Calculated properties

CsNaTe (space group P-6m2) / vdW-DF3-opt1 / calculated Eg 1.60 eV
CdGe2MgP4 (space group I-4) / DFT-HSE06 / calculated Eg 2.16 eV
Mg3BN3 (space group P4/mmm), +2% biaxial strain in the (001) plane / DFT-HSE06 / calculated Eg 1.04 eV
GeMoSi (space group P3212), +0.75% equibiaxial strain in (0001) / HISS / calculated Eg 0.63 eV
NaAg2GaCl6 (space group R3) / r2SCAN+SOC / calculated Eg 2.55 eV
wurtzite-stannite Cu2MgS4Si, (001) biaxial strain, ε∥ = +1.5%, ε⊥ = 0 / DFT-HSE06 / calculated Eg 2.97 eV; vs experiment: unstrained Cu2MgS4Si (orthorhombic, Pmn21): band gap 3.2 eV
PtPdAgZn (space group Pmmm) / HSEsol / calculated Eg 0.00 eV
Be2GeP4Sn (space group I-4), -0.5% equibiaxial strain in (001) / DFT-HSE06 / calculated Eg 1.59 eV
AlN2Sc (space group Pmmn) / HSE12 / calculated Eg 2.31 eV
GaAl3N4 (space group P-4m2) / DFT-HSE06 / calculated Eg 4.48 eV; vs experiment: Al0.75Ga0.25N (alloy, wurtzite, P63mc): band gap 5.25 eV (film, 300 K, deep-UV photoluminescence)
zirconium carbosulfide MAX phase (space group P63/mmc), -3% equibiaxial strain in (10-10) / DFT-HSE06 / calculated Eg 0.00 eV; vs experiment: unstrained Zr2CS (211 MAX phase, hexagonal, P63/mmc): band gap 0 eV (metallic, no gap)
Be3HgS2Se2 (space group Pmm2) / DFT-HSE06 / calculated Eg 2.41 eV
Cu2HgIn2S2Se3 (space group Cm) / r2SCAN+rVV10 (remark: doubtful: the gap is so narrow that the bands may be crossed or inverted) / calculated Eg 0.05 eV
AlRhRu2 (space group P2/m) / optB86b-vdW / calculated Eg 0.00 eV
In2GeI4 (space group C2/m), on the lattice of In2SnI4 / DSH / calculated Eg 2.30 eV
C3NbRuW (space group Amm2) / LAK / calculated Eg 0.00 eV
Hg3PbTe4 (space group P-43m) / DFT-HSE06 / calculated Eg 0.40 eV
SnV (space group P6/mmm) / PBEsol+SOC / calculated Eg 0.00 eV
BaLaGa2O6 (space group Fm-3m) / DFT (LDA) / calculated Eg 0.00 eV
Mn8N (space group Fm-3m) / DFT-HSE06 / calculated Eg 0.00 eV
AGSe (AgGaSe2) (space group P-4m2) / r2SCAN0 / calculated Eg 1.83 eV; vs experiment: AgGaSe2 (chalcopyrite, I-42d): band gap 1.83 eV (300 K)
gadolinium oxychloride (GdOCl) (space group P4/nmm) / DFT-HSE06 / calculated Eg 2.88 eV
chalcopyrite copper gallium telluride (space group I-42d), -3% axial strain in the [110] direction / DFT-HSE06 / calculated Eg 1.25 eV; vs experiment: unstrained CuGaTe2 (chalcopyrite, I-42d): band gap 1.23 eV
Hf3S3Se2Te (space group P3m1), +0.75% equibiaxial strain in (0001) / r2SCAN+D3(BJ)-ATM / calculated Eg 0.00 eV
Cs2BrIF2 (space group I4mm) / DFT-r2SCAN / calculated Eg 2.40 eV
GeHfZr (space group P4/nmm) / r2SCAN+SOC / calculated Eg 0.00 eV
Cs4PbSb4Sn3 (space group P3m1), (10-10) biaxial strain, ε∥ = -2.4%, ε⊥ = 0 / DFT-HSE06 / calculated Eg 0.49 eV
AgGaPt2 (space group I4/mmm), constrained to the MgPt2Ga lattice / mBEEF / calculated Eg 0.00 eV
GeSe4Sn3 (space group Cm) / rVV10 / calculated Eg 0.81 eV
lithium zinc phosphate (LiZnPO4) (space group I-4), +0.5% axial strain in the [100] direction / DFT-HSE06 / calculated Eg 6.23 eV
lithium stannate (Li2SnO3) (space group Cmmm), +2.4% uniaxial deformation along [100], cell otherwise fixed / TASK / calculated Eg 4.00 eV
Ga2AlPSb2 (space group I-4m2) / r2SCAN0 / calculated Eg 2.02 eV